Computed values

- LaYAl2O6 (lanthanum yttrium aluminum oxide) (space group P4/mmm), uniaxial strain ∥ [001]: +0.8%: PBE0@PBE calculated band gap 5.53 eV
- As4 C1 Hf5 (space group R-3m): MACE-MPA-0 (machine-learned potential) elastic constant C44 101.1 GPa, Poisson's ratio (Hill average) 0.284, longitudinal speed of sound in a polycrystal 4.697 km/s, transverse speed of sound in a polycrystal 2.580 km/s, elastic Debye temperature 326.2 K
- intermetallic CoCuAl2 (space group P4/mmm): GGA-PBE elastic constant C13 124.5 GPa, elastic constant C33 165.0 GPa, elastic constant C44 114.6 GPa, largest spin moment on one atom 0.528 μB
- Bi2 Ge2 Se2 Te3 (space group Cm): r²SCAN (remark: doubtful: it includes the strain energy of another functional's geometry) formation energy -0.15 eV/atom
- In2 S1 Te1 (space group Fmmm): PET-OMat-S (machine-learned potential) volume 30.7 Å³/atom
- CaFe3Mn4O12 (space group R-3): r²SCAN magnetic moment 0.00 μB/atom
- Pb3 Se2 Te1 (space group P-3m1), (0001)-plane biaxial strain: +0.75%: GFN1-xTB (tight binding) volume 27.4 Å³/atom
- Br1 Cl1 Cu1, nanosheet, in the unit cell of NiClBr: GGA-PBEsol (remark: doubtful) work function 6.05 eV
- zirconium(IV) silicate (space group P2): HSEsol calculated smallest direct gap 6.469 eV
- 4H-zinc monosulfide, (0001)-plane biaxial strain: -2.25%: GGA-PBEsol lowest optical phonon at the zone centre (negative if imaginary) 49.52 cm⁻¹
- Si2GeSn (space group Cm), +1% biaxial strain in the (001) plane: SevenNet-0 (machine-learned potential) volume 24.9 Å³/atom
- intermetallic TaWAl10 (space group P312), uniaxial strain ∥ [11-20]: -2.4%: GGA-PBE volume 15.7 Å³/atom
- intermetallic MnFe3 (space group P4/mmm), (100)-plane biaxial strain: +1%: GGA-PBEsol lattice constant c 5.679 Å, density 8.513 g/cm³, mean distance to the nearest neighbour 2.413 Å, shortest distance from Mn to its first shell of neighbours 2.410 Å, longest distance from Mn to its first shell of neighbours 2.410 Å, strain normal to the (100) plane -1.131 %
- intermetallic Hf2Ni2Sn (space group P4/mbm), uniaxial strain ∥ [001]: -1%: GGA-PBE volume 16.9 Å³/atom
- tetragonal BaTiO3 (space group P4mm), +1.6% uniaxial strain along [001], other dimensions held: HSE calculated band gap 3.23 eV [experimental value: unstrained BaTiO3 (tetragonal, P4mm): band gap 3.26 eV (298 K)]
- Sr2Pt5Cd5 (space group Amm2): AM05 (remark: doubtful: it includes the strain energy of another functional's geometry) formation energy -0.43 eV/atom
- intermetallic CoCu2Al3 (space group P4/mmm): GGA-PBEsol formation energy -0.36 eV/atom
- pyrite-type magnesium ditelluride, (111)-plane biaxial strain: -0.75%: PET-OMat-S+D3(BJ) (machine-learned potential) lowest optical phonon at the zone centre (negative if imaginary) 56.63 cm⁻¹
- intermetallic IrAg2CuAl2 (space group P-4m2), pressure: 16 GPa: GGA-PBEsol lattice constant a 4.191 Å, lattice constant c 5.362 Å, density 9.264 g/cm³, mean distance to the nearest neighbour 2.412 Å, shortest distance from Ag to its first shell of neighbours 2.390 Å, longest distance from Ag to its first shell of neighbours 2.767 Å
- rock-salt CdS (space group Fm-3m): r²SCAN shear modulus (Hill average) 37.19 GPa, Young's modulus (Hill average) 96.99 GPa, elastic constant C11 134.6 GPa, elastic constant C12 56.48 GPa, elastic constant C44 35.98 GPa [experimental value: CdS (P63mc): Young's modulus 42 GPa; CdS (hexagonal, P63mc): shear modulus 15 GPa (293 K, polycrystal average from single-crystal data)]
- hexagonal Laves phase HfFe2, pressure: 5 GPa: LDA (VWN) magnetic moment 0.84 μB/atom [experimental value: HfFe2 (MgCu2 type, Fd-3m) at ambient pressure: saturation moment per atom 0.973 μB]
- Cd3 Mg1 S1 Se3 (space group R3m), +1.8% shear deformation between [1-100] and [11-20]: GGA-PBEsol mean distance to the nearest neighbour 2.569 Å, shortest distance from S to its first shell of neighbours 2.527 Å, longest distance from S to its first shell of neighbours 2.566 Å
- Zr2Ta3C5 (zirconium tantalum carbide) (space group C2/m), (001)-plane biaxial strain: +2.25%: MACE-MPA-0 (machine-learned potential) energy relative to the unstrained cell 25.23 meV/atom, mean in-plane stress, positive in tension 14.58 GPa
- intermetallic IrGa3 (space group P4_2/mnm): PET-OMat-S (machine-learned potential) formation energy -0.36 eV/atom [experimental value: formation enthalpy -165 kJ/mol (298 K, direct synthesis calorimetry)]
- Al3 As2 P1 (space group P3m1): GGA-PBE volume 23.0 Å³/atom
- As1 In4 P2 Sb1 (space group Cm): GGA-PBEsol (remark: without LO-TO splitting) highest zone-center phonon 310 cm-1
- PtPd2NiSi4 (space group Pm): SevenNet-0 (machine-learned potential) lowest optical phonon at the zone centre (negative if imaginary) 63.93 cm⁻¹
- In3Ga2AlP6 (space group C222): GGA-PBEsol lowest optical phonon at the zone centre (negative if imaginary) 72.58 cm⁻¹
- cubic perovskite BaFeO3, (001)-plane biaxial strain: +0.5%: r²SCAN density of states within about 0.2 eV of the Fermi level 0.142 states/eV per atom, spin polarisation near the Fermi level 47.17 %, largest spin moment on one atom 3.404 μB
- ScGaN2 (scandium gallium nitride) (space group P4/mmm), (001)-plane biaxial strain: +3%: GGA-PBE energy relative to the unstrained cell 18.25 meV/atom, mean in-plane stress, positive in tension 8.407 GPa
- Ge1 Hf1 Nb3 Si3 (space group Pm), uniaxial strain ∥ [010]: +1%, transverse dimensions constant: WC density of states within about 0.2 eV of the Fermi level 0.583 states/eV per atom
- Re1 Se2 Te2 W1 (space group P3m1): r²SCAN+D3(BJ) volume 23.0 Å³/atom